r²SCAN0 predicts that Mg2 O8 Sb2 Sr1 (No. 148) has a theoretical smallest direct gap of 4.993 eV.
vdW-DF2 gives SrZnO2 (R-3m) (+2% biaxial strain in the (10-10) plane) a theoretical smallest direct gap of 2.398 eV. In the lab, SrZnO2 (Pnma) shows a band gap of 3.95 eV (nanostructure, optical absorption edge).
M11 gives lithium orthovanadate (No. 139) (at the lattice parameters of Li<sub>3</sub>NbO<sub>4</sub>) a theoretical smallest direct gap of 6.753 eV. When unstrained Li3VO4 (Pmn21) is measured, the optical gap is 3.87 eV (single crystal, UV-visible transmission edge).
HSE06+D3 predicts that chlorogermane (No. 36) (at the lattice parameters of SiH<sub>3</sub>Cl) has a theoretical smallest direct gap of 6.258 eV.
DD-RSH-CAM gives Ga2 O6 Sc1 Y1 (No. 147) a theoretical smallest direct gap of 5.883 eV.
hybrid DFT (HSE06) predicts that Al2 Cd1 Mg2 S6 (No. 12) has a theoretical smallest direct gap of 2.788 eV.
MN15 predicts that Al1 K1 Se2 (No. 122) (at p = 6 GPa) has a theoretical smallest direct gap of 5.150 eV.
evGW0@r²SCAN predicts that Ba1 Mo1 Se4 (No. 88) has a theoretical smallest direct gap of 1.949 eV.
hybrid DFT (HSE06) gives Cu4In2Al2S6TeSe (P1) a theoretical smallest direct gap of 1.839 eV.
SCAN+rVV10 gives Ag4 B2 Ga1 S8 Sc1 (No. 5) a theoretical smallest direct gap of 2.232 eV.
HSE06+D3 predicts that B2 O9 S2 (No. 5) ((001) biaxial strain, ε = +1.5%) has a theoretical smallest direct gap of 9.404 eV, a hole mass (harmonic mean over directions) of 2.593 m_e, an energy relative to the unstrained cell of 2.167 meV/atom and a mean in-plane stress, positive in tension of 2.514 GPa.
HSE03 gives In3 N6 Sc2 Y1 (No. 156) a theoretical smallest direct gap of 2.395 eV and a hole mass (harmonic mean over directions) of 0.442 m_e.
r²SCANh gives yttrium oxyfluoride (No. 194) a theoretical smallest direct gap of 5.496 eV. Experiment gives YOF (R-3m) a band gap of 7.2 eV (powder).
WC predicts that Au1 Li1 O4 Sr2 (No. 123) ((001) biaxial strain, ε = +1%) has a theoretical smallest direct gap of 1.256 eV.
hybrid DFT (HSE06) predicts that B3 In2 N5 (No. 119) (at p = 8 GPa) has a theoretical smallest direct gap of 1.782 eV.
DFT-PBEsol predicts that a 2D sheet of GST124 (-2% uniaxial strain along the shortest lattice vector) has a theoretical smallest direct gap of 0.432 eV.
DD-r²SCANH predicts that Y2Ga4ScAlN8 (Amm2) (-2% uniaxial strain along [001]) has a theoretical smallest direct gap of 3.223 eV and a median energy of the optical transitions of 7.660 eV.
OFR2 predicts that Ag1 O4 Sb1 Zn1 (No. 82) has a theoretical smallest direct gap of 0.466 eV.
HSE12s predicts that Bi1 Cs1 In1 K1 (No. 160) has a theoretical smallest direct gap of 0.919 eV.
SCAN+rVV10 gives Co1 I3 (No. 12) (uniaxial strain ε = +0.8% along [010]) a theoretical smallest direct gap of 1.103 eV.
r²SCANh predicts that CSe2 (Pbcn) has a theoretical smallest direct gap of 2.884 eV.
DFT (r2SCAN) predicts that ordered AgCl<sub>0.5</sub>I<sub>0.5</sub> (No. 156) (+1.5% [11-20] uniaxial strain, lateral dimensions fixed) has a theoretical smallest direct gap of 1.379 eV.
hybrid DFT (HSE06) gives CO2 (P42/mnm) (at 4 GPa) a theoretical smallest direct gap of 9.082 eV.
hybrid DFT (HSE06) predicts that C4 Co1 Li1 O4 (No. 215) (at p = 6 GPa) has a theoretical smallest direct gap of 5.586 eV.